Simulation summary

Sn2Ge3Si7 (Cm, #8)
functional: TPSS
remark: doubtful: it includes the strain energy of another functional's geometry
ΔHf: 0.11 eV atom⁻¹

lithium zinc hydride LiZnH2 (P4/mmm, #123)
functional: PBEsol
atomic volume: 9.0 Å3/atom

ordered In0.5Ga0.5Se (P-6m2, #187)
functional: PBE+D3(BJ)
calculated Eg^dir: 0.405 eV

cadmium zinc vanadium oxide CdZnV2O7 (C2, #5)
functional: LDA
lattice constant a: 6.572 Å
lattice constant b: 8.621 Å
unit cell dimension c: 4.925 Å
mass per unit volume: 4.766 g/cm^3
mean distance to the closest neighbouring atom: 1.773 Å
lattice parameter β (conventional cell): 102.0 deg

SnSiO4 (I-4)
functional: PBE
mass per unit volume: 3.150 g/cm^3
mean distance to the closest neighbouring atom: 1.694 Å
lattice constant a: 5.324 Å
unit cell dimension c: 7.840 Å
mean bond length between the Sn site and its 4 nearest neighbours: 1.957 Å

rock-salt NbC (Fm-3m)
functional: PBE
ΔHf: -0.62 eV atom⁻¹
lab value: formation enthalpy -140.7 kJ/mol (298 K)

barium hafnium sulfide BaHfS3 (P3m1, #156)
functional: r2SCAN
calculated Eg^dir: 1.905 eV

tin mercury selenide SnHgSe2, 2D slab
functional: LDA
remark: doubtful
ionization potential: 5.63 eV

anatase TiO2 (I41/amd), -0.5% uniaxial strain along [110]
functional: PBE
remark: without LO-TO splitting
highest phonon wavenumber at q = 0 (without LO–TO splitting): 607 1/cm
lab value: unstrained TiO2 (anatase, I41/amd): highest zone-centre phonon 639 cm⁻¹ (powder, Raman)

SnGe2Si2 (R3m), at 4 GPa
functional: PBE
calculated band-gap energy: 0.00 eV

aluminum hafnium zirconium carbide Al4HfZrC5 (R3m, #160), +3% biaxial strain parallel to (0001)
functional: rSCAN
average DOS within approximately ±0.4 eV of the Fermi level: 0.144 states/eV per atom

Ti6AlSiC4 (P-6m2), at 4 GPa
functional: optB88-vdW
average DOS within approximately ±0.4 eV of the Fermi level: 0.311 states/eV per atom

ordered In0.25Ga0.25Al0.5Sb (P1, #1), Cm ordering, 54% unlike pairs
functional: LAK
remark: doubtful: it includes the strain energy of another functional's geometry
energy relative to the Cm ordering with 46% unlike pairs: 0.135 meV per atom

GdYN2 (P-6m2), at 10 GPa
functional: PBEsol
max. atomic spin moment ms: 6.752 Bohr magnetons

lead tin selenide PbSnSe2 (R3m, #160)
functional: LDA
ΔHf: -0.27 eV atom⁻¹

ordered Sn0.75Si0.25Se2 (P-3m1, #164)
functional: PBE+D3(BJ)
ΔHf: -0.33 eV atom⁻¹

NiSi2 (Fm-3m)
functional: PBE
bulk modulus B0: 144 GPa

hexagonal WC
functional: PBEsol
lattice constant a: 2.901 Å
unit cell dimension c: 2.831 Å
mass per unit volume: 15.76 g/cm^3
mean distance to the closest neighbouring atom: 2.193 Å
min. NN distance for W: 2.193 Å
lab value: a = 2.91 Å (hP2), density 15.7 g/cm³ (α, hexagonal, 293 K)

Ba3PbNb2O9 (P63/mmc), +0.5% biaxial strain in the (0001) plane
functional: PBEsol
ε⊥ (normal to the (0001) plane): -0.336 %

ordered Cd0.5Zn0.5SnO3 (R3, #146), +2.25% uniaxial strain parallel to [0001]
functional: RPBE
hole effective mass (harmonic mean over directions): 2.525 m0

tin copper oxide SnCuO2 (P4mm, #99)
functional: vdW-DF-cx
remark: doubtful: it relaxed to a cell whose proportions differ from the given one's by over 8%
average DOS within approximately ±0.2 eV of the Fermi level: 0.484 states/eV per atom
avg. Fermi velocity vF: 3.228 10⁵ m/s

PbCaSb4O12 (P-31m, #162)
functional: MACE-MPA-0 (machine-learned potential)
wavenumber of the lowest-lying optical phonon at the Brillouin zone centre (negative if imaginary): 61.22 1/cm

CsRbBa2Cl6 (P4/mmm)
functional: PBE0@PBE
calculated band-gap energy: 6.62 eV

cadmium ruthenium phosphide CdRuP2 (R3m, #160), lattice fixed to that of ZnRuP2
functional: PBEsol
mean distance to the closest neighbouring atom: 2.235 Å
mean bond length between the Cd site and its 4 nearest neighbours: 2.462 Å

ordered AlP0.5As0.5 (Cm, #8)
functional: PBE+D3(BJ)
remark: doubtful: it includes the strain energy of another functional's geometry
ΔHf: -0.49 eV atom⁻¹

Ba3Ti2SnO9 (P4/mmm)
functional: optB88-vdW
hole effective mass (harmonic mean over directions): 1.323 m0

tin antimonide SnSb (Pmna, #53), -2% biaxial strain parallel to (001)
functional: PBEsol
direction-averaged in-plane stress σip (positive for tension): -1.643 GPa

Au3Cd (Pm-3m)
functional: optB88-vdW
remark: without LO-TO splitting
highest phonon wavenumber at q = 0 (without LO–TO splitting): 148 1/cm

Ag2CdSn intermetallic (P3m1, #156), -1.5% biaxial strain parallel to (10-10)
functional: PBE
remark: doubtful
energy difference ΔE with respect to the unstrained lattice: 0.235 meV per atom

EuAl2Si2 (P-3m1)
functional: PBEsol
max. atomic spin moment ms: 6.485 Bohr magnetons

calcium aluminum hafnium oxide CaAl2HfO6 (P4/mmm, #123)
functional: PBEsol
ΔHf: -3.05 eV atom⁻¹

Sn3Si5 (P3m1)
functional: LAK
atomic volume: 26.0 Å3/atom